DFT results

| crystal | space group | system | method | remark | result | experiment |
|---|---|---|---|---|---|---|
| TaFe₄Au intermetallic | F-43m | - | TM | - | formation energy -0.10 eV per atom | - |
| lanthanum gallium tin oxide (La₃Ga₅SnO₁₄) | P321 | -1% (0001) biaxial strain | DFT (r2SCAN) | - | calculated band gap 4.11 eV | unstrained La3Ga5SnO14 (langasite family, P321): band gap 4.6 eV |
| Cs2InSb | P21/m | - | DFT (PBEsol) | doubtful: the gap is so narrow that the bands may be inverted | hole mass (harmonic mean over directions) 0.873 m_e | - |
| niobium platinum sulfide (NbPtS₄) | P2/m | - | MN12-SX | - | calculated band gap 0.00 eV | - |
| Cs2Li4WO6 | P-3m1 | - | DFT (PBEsol) | - | electron effective mass 1.08 electron masses | - |
| calcium palladium arsenide (Ca₂Pd₃As) | R-3m | - | MS2 | doubtful: it includes the strain energy of another functional's geometry | formation energy -0.75 eV per atom | - |
| InAl3SbAs3 | P3m1 | - | hybrid DFT (HSE06) | - | calculated band gap 1.18 eV | - |
| Pb₄Mg₃S₃Se₄ | R3m | shear strain of +2.25% between the [11-20] and [0001] directions | DFT (r2SCAN) | - | mean distance to the nearest neighbour 2.820 Å; shortest distance from S to its first shell of neighbours 2.650 Å; longest distance from S to its first shell of neighbours 3.043 Å | - |
| Ga₅N₂PSb₂ | R3m | under 2.5 GPa | DFT (r2SCAN) | - | change in volume -2.991 % | - |
| CdBaSeTe | R3m | fixed BaSrSeTe cell | hybrid DFT (HSE06) | - | mean distance to the nearest neighbour 3.106 Å; mean distance from the Cd site to its 6 nearest neighbours 3.188 Å | - |
| V₅Pd₂ intermetallic | I4/mmm | - | DFT (r2SCAN) | - | volume 13.8 Å³ per atom | - |
| yttrium scandium antimonide (Y₅ScSb₆) | C2/m | - | DFT (r2SCAN) | - | lattice constant a 7.545 Å; lattice constant b 13.07 Å; lattice constant c 7.550 Å; density 5.774 g/cm³; mean distance to the nearest neighbour 3.041 Å; β of the conventional cell 109.5 ° | - |
| magnesium aluminate spinel | Fd-3m | +0.75% uniaxial deformation along [111] | hybrid DFT (HSE06) | - | calculated band gap 7.13 eV | - |
| HfRhP | Pnma | +3% biaxial strain in the (001) plane, other dimensions held | DFT (r2SCAN) | - | energy relative to the unstrained cell 37.89 meV/atom; mean in-plane stress, positive in tension 12.53 GPa | - |
| MgCd3S2Se2 | R3m | - | DFT (PBEsol) | - | lattice constant a 4.184 Å; lattice constant c 41.04 Å; density 4.673 g/cm³; mean distance to the nearest neighbour 2.547 Å | - |
| InBi | P4/nmm | - | DFT (LDA) | - | volume 29.1 Å³ per atom | volume 29.88 Å³/atom (diffraction) |